DFT results

According to MACE-MPA-0 (machine-learned potential), Al4CO4 in Cmc21 (+1% uniaxial strain along [100], other dimensions held) has a total energy per atom referenced to zero strain of 1.067 meV per atom and a σ_uniaxial (tensile > 0) of 2.695 GPa.
According to MACE-MPA-0 (machine-learned potential), orthorhombic ScLu2TaO7 in Cmcm has a cell volume per atom of 12 Å^3/atom.
According to PBEsol+SOC, MoCu3Co2 in P-6m2 (on the lattice of MoRu3Co2) has a total magnetic moment per atom of 0.6 μB/atom.
According to PBEsol+DMFT, tetragonal Ru2Co2Cu in I4mm has a maximum PM-phase persistent d-shell moment of 0.428 μ_B, a maximum equal-time d-shell moment of 1.566 μ_B and a quasiparticle mass enhancement 1/Z of 1.520.
According to r2SCAN-L, hexagonal MnCo3 in P63/mmc (+1% isotropic strain within the (0001) plane) has a DOS within ~0.2 eV of EF of 1.246 states/eV per atom, a near-EF spin polarization of 62.28 % and a max. atomic spin moment ms of 1.824 μ_B. In experiments on unstrained Co0.75Mn0.25 (alloy, Fm-3m), the ordered moment is 0.6 μB (for Co, average moment).
According to r2SCAN, orthorhombic MoCoNi2Si5 in Imm2 (-2% isotropic strain within the (100) plane) has a maximum distance from Co to its first-shell neighbors of 2.381 Å and an out-of-plane strain ε⊥ for the (100) orientation of 1.607 %.
At the LDA level, orthorhombic ordered SnSe0.5S1.5 in Pmc21 (at the lattice parameters of Pb2SeS3) shows a DOS within ~0.4 eV of EF of 0.103 states/eV per atom.
At the HSE06 level, rhombohedral V3Ru3Ga2 in R3m shows a ΔHf of -0.6 eV per atom.
According to HSE06, Zr8Ir5RhPd2 in Cm (on the lattice of Zr8Ir5RhCo2) has a calculated electronic band gap of 0.0 eV.
At the r2SCAN level, tetragonal MgCo4In3 in P4/mmm shows a calculated electronic band gap of 0.0 eV.
According to PBEsol, orthorhombic CuNi in Pmma has a calculated electronic band gap of 0.0 eV.
According to PET-OMat-S (machine-learned potential), tetragonal Sr2Au10AlGa in P-4m2 (ε = -3% along [001], all other strain components zero) has a total energy per atom referenced to zero strain of 9.732 meV per atom and a σ_uniaxial (tensile > 0) of -5.370 GPa.